Calculated properties

MoNiB2 (space group P2_1/m) | DFT-r2SCAN | unit-cell parameter a 3.688 Å | unit cell dimension b 3.034 Å | unit-cell parameter c 6.609 Å | ρ 7.977 g cm⁻³ | average nearest-neighbor distance 1.973 Å | cell angle beta (conventional cell) 97.03 degrees
CuNiP (space group F-43m), Co replacing Ni, 1 in 8 | DFT-r2SCAN | unit-cell parameter a 5.311 Å | ⟨d_NN⟩ (dopant site, 4-fold coordination) 2.270 Å | volume change per atom -0.406 %
InAl2PAs2 (space group C2/m) | DFT-PBEsol | unit-cell parameter a 6.441 Å | unit cell dimension b 11.62 Å | unit-cell parameter c 3.671 Å | ρ 5.140 g cm⁻³ | average nearest-neighbor distance 2.595 Å | average distance d_avg from In to the 6 nearest atoms 2.766 Å
Sc2SbBi (space group P6_3/mmc), P replacing Sb, 25% P | DFT-r2SCAN | unit-cell parameter a 4.146 Å | unit-cell parameter c 13.72 Å | ⟨d_NN⟩ (dopant site, 6-fold coordination) 2.756 Å | volume change per atom -3.703 %
In4As3Sb (space group P1), Se substituting for Sb, 1 in 4 | DFT-r2SCAN | unit-cell parameter a 6.214 Å | unit cell dimension b 7.610 Å | unit-cell parameter c 11.67 Å | ⟨d_NN⟩ (dopant site, 4-fold coordination) 2.776 Å | volume change per atom -0.279 %
Ba4AgAs (space group P2/m) | DFT-r2SCAN | unit-cell parameter a 7.965 Å | unit cell dimension b 4.760 Å | unit-cell parameter c 8.289 Å | ρ 3.868 g cm⁻³ | average nearest-neighbor distance 3.254 Å | average distance d_avg from As to the 6 nearest atoms 3.249 Å
Pt3Au (space group C2/m), Cd substituting for Au, 1 in 9 | DFT-PBEsol | unit-cell parameter a 4.813 Å | unit cell dimension b 2.780 Å | unit-cell parameter c 9.418 Å | ⟨d_NN⟩ (dopant site, 12-fold coordination) 2.817 Å | volume change per atom 0.180 %
TaNbW2Co8 (space group P3m1), Ni substituting for Co (site 2 of 4), 1 in 24 | DFT-r2SCAN | unit-cell parameter a 4.677 Å | unit-cell parameter c 7.626 Å | ⟨d_NN⟩ (dopant site, 6-fold coordination) 2.345 Å | volume change per atom 0.086 %
TaSi (space group Pnma) | DFT-r2SCAN | unit-cell parameter a 6.410 Å | unit cell dimension b 3.821 Å | unit-cell parameter c 4.951 Å | ρ 11.45 g cm⁻³ | average nearest-neighbor distance 2.493 Å | average distance d_avg from Ta to the 7 nearest atoms 2.637 Å
CdZn2O3 (space group I-4m2), Fe substituting for Zn, 1 in 10 | DFT-r2SCAN | unit-cell parameter a 3.313 Å | unit-cell parameter c 14.44 Å | ⟨d_NN⟩ (dopant site, 4-fold coordination) 1.904 Å | volume change per atom 0.549 %
HfNi3Ge2 (space group P6_3/mmc) | DFT-r2SCAN | unit-cell parameter a 4.043 Å | unit-cell parameter c 11.29 Å
D019 MoIr3, In replacing Mo, 1 in 6 | DFT-r2SCAN | unit-cell parameter a 5.524 Å | unit-cell parameter c 4.425 Å | ⟨d_NN⟩ (dopant site, 12-fold coordination) 2.795 Å | volume change per atom 1.131 %
In5Al2PAs6 (space group Imm2), Hf replacing In (site 2 of 5), 1 in 10 | DFT-r2SCAN | unit-cell parameter a 4.194 Å | unit cell dimension b 4.197 Å | unit-cell parameter c 42.08 Å | ⟨d_NN⟩ (dopant site, 4-fold coordination) 2.579 Å | volume change per atom 0.304 %
černýite (CCdTS), Se replacing Cd, 1 in 4 | DFT-r2SCAN | unit-cell parameter a 5.613 Å | unit-cell parameter c 10.85 Å | ⟨d_NN⟩ (dopant site, 4-fold coordination) 2.707 Å | volume change per atom 0.719 %
ZnAl2O4 spinel (space group Fd-3m), S substituting for O, 1 in 16 | DFT-r2SCAN | unit-cell parameter a 8.203 Å | ⟨d_NN⟩ (dopant site, 4-fold coordination) 2.222 Å | volume change per atom 4.667 %
PtNiSi (space group P4/nmm), In substituting for Si, 1 in 8 | DFT-r2SCAN | unit-cell parameter a 3.574 Å | unit-cell parameter c 6.122 Å | ⟨d_NN⟩ (dopant site, 9-fold coordination) 2.623 Å | volume change per atom 3.134 %
Rh2ZnSn4 (space group R-3m), Ga replacing Zn, 1 in 4 | DFT-r2SCAN | unit-cell parameter a 4.351 Å | unit-cell parameter c 26.75 Å | ⟨d_NN⟩ (dopant site, 2-fold coordination) 2.474 Å | volume change per atom 0.386 %
Nb3Ni (space group Pm-3n), Co substituting for Ni, 1 in 8 | DFT-r2SCAN | unit-cell parameter a 5.068 Å | ⟨d_NN⟩ (dopant site, 12-fold coordination) 2.824 Å | volume change per atom -0.088 %
double perovskite Ba2LiOsO6 | DFT-r2SCAN | unit-cell parameter a 8.092 Å; vs experiment: a = 8.079 Å (10 K, time-of-flight neutron powder diffraction)
Ti5Co6Ni (space group Immm) | DFT-r2SCAN | unit-cell parameter a 3.987 Å | unit cell dimension b 6.225 Å | unit-cell parameter c 11.88 Å | ρ 7.338 g cm⁻³ | average nearest-neighbor distance 2.453 Å | shortest interatomic contact 2.414 Å
L12 CrPt3 (space group Pm-3m) | DFT-PBEsol | unit-cell parameter a 3.862 Å | ρ 18.38 g cm⁻³ | average nearest-neighbor distance 2.731 Å | shortest interatomic contact 2.731 Å; vs experiment: a = 3.873 Å (diffraction)
SnSi6Ge7 (space group Cm), Sb substituting for Ge (site 7 of 7), 1 in 21 | DFT-r2SCAN | unit-cell parameter a 17.30 Å | unit cell dimension b 4.011 Å | unit-cell parameter c 9.747 Å | ⟨d_NN⟩ (dopant site, 4-fold coordination) 2.590 Å | volume change per atom 0.932 %
Al2PBi (space group I-42d), C substituting for P, 1 in 8 | DFT-r2SCAN | unit-cell parameter a 5.882 Å | unit-cell parameter c 11.44 Å | ⟨d_NN⟩ (dopant site, 4-fold coordination) 1.997 Å | volume change per atom -3.328 %
Ti3AlC2 (titanium aluminum carbide 312) (space group P6_3/mmc), Pt replacing Al, 1 in 8 | DFT-r2SCAN | unit-cell parameter a 3.062 Å | unit-cell parameter c 18.63 Å | ⟨d_NN⟩ (dopant site, 12-fold coordination) 2.964 Å | volume change per atom -0.456 %